DFT results

compound  space group  case  expt.  functional  remark  result
Cd<sub>4</sub>Hg<sub>2</sub>SSe<sub>5</sub>  P3m1  -  -  PBE+D3  -  V/N 29 Å³/atom
Ti<sub>3</sub>NbN<sub>4</sub>  Pm-3m  -  -  vdW-DF-C09  without LO-TO splitting  highest-frequency Γ mode without LO–TO splitting 593 cm⁻¹
TiNbO<sub>4</sub>  R-3m  -  -  DFT-PBEsol  -  mean density of states in a window of roughly ±0.2 eV centred on E<sub>F</sub> 0.625 states/eV per atom; spin polarisation in the vicinity of the Fermi level 91.97 %; maximum atom-resolved spin moment 0.485 μ_B
PtMoS<sub>4</sub>  P-3m1  -  -  rev-vdW-DF2  doubtful  mean density of states in a window of roughly ±0.2 eV centred on E<sub>F</sub> 0.195 states/eV per atom
Al<sub>2</sub>AsSb  P-4m2  -  -  PET-OMAD-S+D3(BJ) (machine-learned potential)  -  shear modulus (VRH average) 32.30 GPa; aggregate Young's modulus Y (VRH) 82.60 GPa; elastic modulus C<sub>11</sub> 110.6 GPa; elastic modulus C<sub>12</sub> 26.41 GPa; elastic modulus C<sub>13</sub> 48.57 GPa; elastic modulus C<sub>33</sub> 91.49 GPa
Mg<sub>3</sub>S<sub>2</sub>Te  P3m1  -  -  PET-OMAD-S (machine-learned potential)  -  elastic modulus C<sub>44</sub> 12.49 GPa; VRH Poisson's ratio 0.355; polycrystalline longitudinal sound velocity 4.844 km s⁻¹; transverse elastic wave velocity in the polycrystal 2.297 km s⁻¹; θ<sub>D</sub> from elastic constants 260.5 K
Cd4SSe2Te  Pmm2  +2% uniaxial strain along [010], other dimensions held  -  PET-OMAD-S (machine-learned potential)  -  strain-induced change in total energy 2.731 meV per atom; uniaxial stress σ (positive in tension) 1.502 GPa
breithauptite (nickel monoantimonide)  -  under uniaxial strain of +1% in the [0001] direction  unstrained NiSb (P63/mmc): volume = 17.22 Å³/atom (diffraction)  MACE-MPA-0 (machine-learned potential)  -  V/N 18 Å³/atom
RuCo<sub>3</sub>GeSi<sub>3</sub>  R3  -  -  PET-OMat-S (machine-learned potential)  -  bulk modulus 196 GPa
Sn<sub>2</sub>CO<sub>6</sub>  C222  -  -  DFT-PBEsol  -  theoretical E<sub>g</sub>^dir 1.727 eV
RbPb2PBr2  P-6m2  +2% biaxial strain in the (0001) plane  -  DFT-r2SCAN  without LO-TO splitting  highest-frequency Γ mode without LO–TO splitting 206 cm⁻¹
lead zirconate titanate 50/50  P4/mmm  P = 5 GPa  -  LAK  -  V/N 13 Å³/atom
MoReS<sub>2</sub>Se<sub>2</sub>  P3m1  -  -  PBE+D3(BJ)  -  a 3.183 Å; unit cell dimension c 12.41 Å; D<sub>calc</sub> 7.692 g cm⁻³; average nearest-neighbor distance 2.437 Å
W<sub>2</sub>MoGeSi<sub>5</sub>  Cm  +3% isotropic strain within the (100) plane  -  DFT-r2SCAN  -  a 11.96 Å; cell parameter along the b axis 4.706 Å; unit cell dimension c 4.686 Å; D<sub>calc</sub> 8.674 g cm⁻³; average nearest-neighbor distance 2.585 Å; d<sub>min</sub>(Mo–first shell) 2.571 Å
CuNi<sub>4</sub>GaSe<sub>8</sub>  F-43m  +1.5% isotropic strain within the (110) plane  -  DFT-r2SCAN  -  mean density of states in a window of roughly ±0.4 eV centred on E<sub>F</sub> 0.579 states/eV per atom
Sn<sub>7</sub>ZnO<sub>8</sub>  Cm  under uniaxial strain of -2% in the [100] direction  -  rev-vdW-DF2  -  theoretical band gap E<sub>g</sub> 0.5 eV
zincblende hafnium(IV) carbide  F-43m  -  HfC (rocksalt, Fm-3m): density = 12.3 g/cm³ (298 K)  DFT-PBEsol  -  D<sub>calc</sub> 10.06 g cm⁻³; average nearest-neighbor distance 2.169 Å; a 5.010 Å; avg. NN distance at the Hf site (4 neighbors) 2.169 Å
Sc<sub>2</sub>BN<sub>3</sub>  I4/mmm  -  -  DFT-PBE  -  ΔE<sub>f</sub> -0.8 eV atom⁻¹
Ag3Sb  Pm-3m  -  Ag3Sb (dyscrasite, Pmm2): density = 9.75 g/cm³ (calculated from X-ray cell)  DFT-PBEsol  -  D<sub>calc</sub> 9.985 g cm⁻³; average nearest-neighbor distance 2.970 Å; a 4.200 Å; avg. NN distance at the Sb site (12 neighbors) 2.970 Å
Te<sub>2</sub>SiO<sub>6</sub>  P2<sub>1</sub>/c  -  -  MACE-MPA-0 (machine-learned potential)  -  ΔE<sub>f</sub> -1.7 eV atom⁻¹
cuprite (red copper oxide)  -  +1.5% uniaxial deformation along [001], cell otherwise fixed  unstrained Cu2O (cuprite, Pn-3m): highest zone-centre phonon = 605 cm⁻¹ (single crystal, infrared reflectance with Kramers-Kronig transformation)  DFT-PBE  without LO-TO splitting  highest-frequency Γ mode without LO–TO splitting 606 cm⁻¹
CdCoO<sub>2</sub>  P-4m2  -  -  LAK  -  net magnetization 0.0 μB per atom
InGaC<sub>3</sub>N<sub>6</sub>  R3c  -  -  DFT-PBEsol  -  V/N 13 Å³/atom
AgIn  C2/m  -2.4% isotropic strain within the (001) plane  -  DFT-PBEsol  without LO-TO splitting  highest-frequency Γ mode without LO–TO splitting 163 cm⁻¹
ZrCo<sub>6</sub>Ge<sub>3</sub>Si<sub>3</sub>  P-6m2  +1.6% uniaxial deformation along [1-100], cell otherwise fixed  -  DFT-PBEsol  -  mean density of states in a window of roughly ±0.4 eV centred on E<sub>F</sub> 0.705 states/eV per atom; strain-induced change in total energy 3.139 meV per atom; uniaxial stress σ (positive in tension) 5.312 GPa
Mg2ZrSiO6  R3  on the lattice of Mg2TiSiO6  -  DFT-r2SCAN  -  theoretical E<sub>g</sub>^dir 5.639 eV
RuCuAl4  P4/mmm  +2% biaxial strain in the (001) plane  -  DFT-r2SCAN  doubtful  strain-induced change in total energy 8.541 meV per atom
Ga3PAs2  Pmm2  +3% biaxial strain in the (100) plane  -  GLLB-SC  -  theoretical E<sub>g</sub>^dir 0.804 eV
Li6Hf2O7  C2/c  -  -  HSE06@PBE  -  theoretical E<sub>g</sub>^dir 5.941 eV
hafnium zirconate  P-4m2  -1.5% isotropic strain within the (001) plane  -  DFT-PBE  -  strain-induced change in total energy 9.390 meV per atom; half-trace of the in-plane stress tensor (compression negative) -8.615 GPa
Hf<sub>2</sub>TiSe<sub>6</sub>  R-3  under uniaxial strain of -1.2% in the [11-20] direction  -  PBE+D3(BJ)  -  a 6.307 Å; unit cell dimension c 18.05 Å; D<sub>calc</sub> 7.092 g cm⁻³; average nearest-neighbor distance 2.592 Å; d<sub>min</sub>(Ti–first shell) 2.571 Å; maximum distance from Ti to its first-shell neighbors 2.579 Å
La<sub>2</sub>ScAlO<sub>6</sub>  C2/m  +3% (100) biaxial strain, out-of-plane dimension fixed  -  DFT (LDA)  -  effective mass of electrons 0.92 m₀